[r2SCAN] C15 NbCo2 (space group Fd-3m): E_form = -0.1 eV per atom; vs lab value: formation enthalpy -13.7 kcal/mol (298 K)
[r2SCAN] RbPb2Cl5 (space group P21/c): E_form = -1.6 eV per atom
[vdW-DF3-opt2] Mn2Ti (space group P63/mmc, #194): E_form = -0.3 eV per atom; vs lab value: formation enthalpy -87 kJ/mol (give or take 0.023, at 298 K, by drop calorimetry)
[PBEsol] BaCrO4 (space group Pnma): E_form = -2.5 eV per atom; vs lab value: formation enthalpy -342.2 kcal/mol, or -2.473 eV/atom (298 K)
[revPBE] Bi2CdS4 (space group C2/m): E_form = -0.4 eV per atom
[r2SCAN] LaCsP4O12 (space group P21, #4): E_form = -2.7 eV per atom
[BEEF-vdW] CsTi3Bi5 (space group P6/mmm): E_form = -0.3 eV per atom
[optB88-vdW] NaSmP2S6 (space group P21/c): E_form = -1.0 eV per atom